{"compound": "SrCdSbF", "space_group": "P4/nmm", "method": "HSE06@PBE", "computed min. direct gap [eV]": 1.363}
{"compound": "SnGeSi₄", "space_group": "P1̄", "system": "-1.5% uniaxial strain along [010]", "method": "DFT-LDA", "computed min. direct gap [eV]": 0.860}
{"compound": "SnGeSSe", "system": "two-dimensional crystal, +2% uniaxial strain along a shortest lattice vector, other dimensions held", "method": "WC", "computed min. direct gap [eV]": 1.100}
{"compound": "cubic perovskite caesium cadmium fluoride", "method": "HSE06@PBE", "computed min. direct gap [eV]": 6.327}
{"compound": "diarsenic tritelluride", "system": "two-dimensional crystal, +0.75% uniaxial strain along a shortest lattice vector", "method": "PBEsol+D3(BJ)", "computed min. direct gap [eV]": 0.819}
{"compound": "vacancy-ordered double perovskite cesium hexachlorotellurate(IV)", "space_group": "Fm3̄m", "system": "+2% biaxial strain in the (001) plane", "method": "HSE06@PBE", "computed min. direct gap [eV]": 3.671}
{"compound": "K₂La₂SiC₃O₁₂", "space_group": "Pm", "system": "+0.75% biaxial strain in the (001) plane", "method": "DFT (PBEsol)", "computed min. direct gap [eV]": 3.343}
{"compound": "tetragonal perovskite strontium zirconium trioxide", "method": "BLYP", "computed min. direct gap [eV]": 3.587}
{"compound": "scheelite lanthanum orthoniobate", "system": "+1.5% biaxial strain in the (001) plane, other dimensions held", "method": "r2SCAN meta-GGA", "computed min. direct gap [eV]": 4.690, "measured": "unstrained LaNbO4 (monoclinic fergusonite, C2/c): band gap = 4.35 eV (powder, UV-vis diffuse reflectance)"}
{"compound": "GeSb₂Se₄", "system": "two-dimensional crystal", "method": "HSE06@PBE", "computed min. direct gap [eV]": 0.760}
{"compound": "zinc-blende gallium(III) antimonide", "system": "at 4 GPa", "method": "HSE06@PBE", "computed min. direct gap [eV]": 0.936, "measured": "GaSb (zincblende, F-43m) at ambient pressure: band gap = 0.67 eV (300 K)"}
{"compound": "diarsenic triselenide", "space_group": "C2/m", "system": "+1.5% biaxial strain in the (100) plane", "method": "HSE06@PBE", "computed min. direct gap [eV]": 1.064, "measured": "unstrained As2Se3 (phase not stated): smallest direct gap = 2.0 eV (single crystal, 300 K, optical absorption)"}
{"compound": "ordered W₀.₅Mo₀.₅Se₂", "space_group": "P3̄m1", "system": "+0.5% biaxial strain in the (0001) plane", "method": "LAK", "computed min. direct gap [eV]": 1.386, "measured": "unstrained W0.5Mo0.5Se2 (alloy, P63/mmc): smallest direct gap = 1.56 eV (optical absorption at room temperature)"}
{"compound": "Hf4ZrSe10", "space_group": "P-3m1", "system": "-1.2% biaxial strain in the (0001) plane", "method": "optB88-vdW", "remark": "doubtful: the gap is so narrow that the bands may be crossed or inverted", "computed min. direct gap [eV]": 1.061}
{"compound": "Cs6S2ICl", "space_group": "P-6m2", "method": "RPBE", "computed min. direct gap [eV]": 2.072}
{"compound": "cubic cesium cadmium trichloride", "space_group": "Pm3̄m", "system": "+3% biaxial strain in the (001) plane", "method": "GW (G₀W₀@PBE)", "computed min. direct gap [eV]": 4.331, "measured": "unstrained CsCdCl3 (P63/mmc): optical gap = 4.75 eV (optical absorption)"}
{"compound": "aluminium nitride", "space_group": "F4̄3m", "method": "GW (G₀W₀@PBE)", "computed min. direct gap [eV]": 5.942, "measured": "AlN (F-43m): smallest direct gap = 5.93 eV (film, spectroscopic ellipsometry)"}
{"compound": "InAlPAs", "space_group": "Pmm2", "system": "+2% uniaxial strain along [100]", "method": "HSE06 hybrid DFT", "computed min. direct gap [eV]": 1.867}
{"compound": "CdAgPO₄", "space_group": "Cmcm", "system": "-1.5% biaxial strain in the (001) plane, other dimensions held", "method": "HSE06@PBE", "computed min. direct gap [eV]": 3.728}
{"compound": "ordered W₀.₅Mo₀.₅O₃", "space_group": "Amm2", "system": "-1.5% uniaxial strain along [010]", "method": "PBE0@PBE", "computed min. direct gap [eV]": 3.689}
{"compound": "In3P2As", "space_group": "P3m1", "system": "+1.5% biaxial strain in the (0001) plane, other dimensions held", "method": "HSE06@PBE", "computed min. direct gap [eV]": 0.882}
{"compound": "rhombohedral tetraaluminium tricarbide", "system": "+3% biaxial strain in the (0001) plane, other dimensions held", "method": "DFT (PBEsol)", "computed min. direct gap [eV]": 1.870}
{"compound": "TlI-type stannous sulfide", "method": "rev-vdW-DF2", "computed min. direct gap [eV]": 0.614, "measured": "SnS (orthorhombic puckered-layer (Pmcn), Pnma): smallest direct gap = 1.28 eV (300 K, polarized reflection/transmission)"}
{"compound": "Zn2InAl3O8", "space_group": "Cm", "method": "DFT (PBEsol)", "computed min. direct gap [eV]": 1.446}